Simulation summary

Q: What does r2SCAN give for CaS2 [I4/mcm, No. 140]?
A: The volume is 21.0 A^3/atom.

Task: estimate the r2SCAN result for Ag3Ba2In [Cm, No. 8].
Answer: volume 29.2 A^3/atom

Q: What does PBEsol give for N4WZn3 [I-42m, No. 121]?
A: The volume is 12.0 A^3/atom.

Task: estimate the PBEsol result for OSSc [Cm, No. 8].
Answer: volume 15.0 A^3/atom

Q: What does PET-MAD-S 1.6 (machine-learned potential) give for BrCs2HfI5 [I4mm, No. 107]?
A: The volume is 43.5 A^3/atom.

Task: estimate the r2SCAN+D3(BJ) result for AgAu2BaZn2 [C2/m, No. 12].
Answer: volume 21.6 A^3/atom

Task: estimate the r2SCAN result for Al6CoIr2Ti3 [Cmmm, No. 65] (pressurized to 5 GPa).
Answer: volume 14.1 A^3/atom

Task: estimate the LAK result for TiV2Ru [F-43m] (at 9 GPa).
Answer: volume 13.9 A^3/atom

Q: What does r2SCAN+SOC give for Ba6GeO2Si [Imm2, No. 44] (pressurized to 2 GPa)?
A: The volume is 29.6 A^3/atom.

Task: estimate the HSE06 result for LuMnNO [P4/mmm, No. 123] (remark: not the ground state).
Answer: volume 12.4 A^3/atom

Task: estimate the CHGNet 0.3.0 (machine-learned potential) result for CoCuNiSn2 [P3m1, No. 156] ((11-20) biaxial strain, ε = -2%).
Answer: volume 15.9 A^3/atom

Task: estimate the PBEsol result for HfSn2 [Cmcm, No. 63] ((001) biaxial strain, ε = -1.5%).
Answer: volume 21.8 A^3/atom

Q: What does r2SCAN give for zinc-blende CdTe?
A: The volume is 35.3 A^3/atom.
Experiment gives it a volume of 34.01 Å³/atom (diffraction).

Task: estimate the MACE-MPA-0 (machine-learned potential) result for AgCuGeTe4Zn [I-4, No. 82] ((001) biaxial strain, ε = +1.5%).
Answer: volume 30.3 A^3/atom

Task: estimate the MACE-MPA-0 (machine-learned potential) result for S2Sc2Te [Immm, No. 71].
Answer: volume 25.4 A^3/atom

Q: What does r2SCAN give for CdZn3S2Se2 [R3m]?
A: The volume is 22.5 A^3/atom.

Q: What does HSE06 give for AlS4W [C2/m, No. 12]?
A: The volume is 18.9 A^3/atom.

Task: estimate the HSE06 result for Au2CdS3SiTe [Cm, No. 8].
Answer: volume 24.5 A^3/atom

Task: estimate the PBEsol result for Al2AuBaPt [I4mm, No. 107].
Answer: volume 21.6 A^3/atom

Task: estimate the PET-OMAD-S+D3(BJ) (machine-learned potential) result for Au2CdSe2SiTe2 [C2, No. 5].
Answer: volume 24.7 A^3/atom

Q: What does PET-OMat-S (machine-learned potential) give for CGe3Pb4 [P-4m2, No. 115]?
A: The volume is 29.5 A^3/atom.

Q: What does mBEEF give for CsIO6Sn [P312, No. 149]?
A: The volume is 18.6 A^3/atom.

Q: What does PBEsol give for PdSb3Ta2 [P-4m2, No. 115]?
A: The volume is 19.9 A^3/atom.

Task: estimate the PBEsol result for CuLuSi [P6_3mc, No. 186].
Answer: volume 16.6 A^3/atom
In the lab, CuLuSi (P63/mmc) shows a volume of 17.33 Å³/atom (diffraction).

Task: estimate the r2SCAN+rVV10 result for Sr3Ti2PbO9 [P-3m1].
Answer: volume 12.8 A^3/atom

Task: estimate the r2SCAN+rVV10 result for Ga4HgP4Te [R3m, No. 160].
Answer: volume 22.4 A^3/atom

Task: estimate the r2SCAN+D3(BJ)-ATM result for chalcopyrite GaLiSe2.
Answer: volume 22.9 A^3/atom
In experiments on GaLiSe2 (Pna21), the volume is 22.98 Å³/atom (diffraction).

Task: estimate the LDA result for Al4Co [I4/mmm, No. 139].
Answer: volume 13.9 A^3/atom

Q: What does PBEsol give for AlGa2Ni3 [P-3m1, No. 164]?
A: The volume is 11.8 A^3/atom.

Q: What does CHGNet 0.3.0 (machine-learned potential) give for Pb2MgSnTe4 [R3m]?
A: The volume is 32.7 A^3/atom.

Q: What does PBEsol give for CSi4 [R-3m]?
A: The volume is 15.7 A^3/atom.

Q: What does mBEEF give for AtH4N [Imm2, No. 44]?
A: The volume is 17.6 A^3/atom.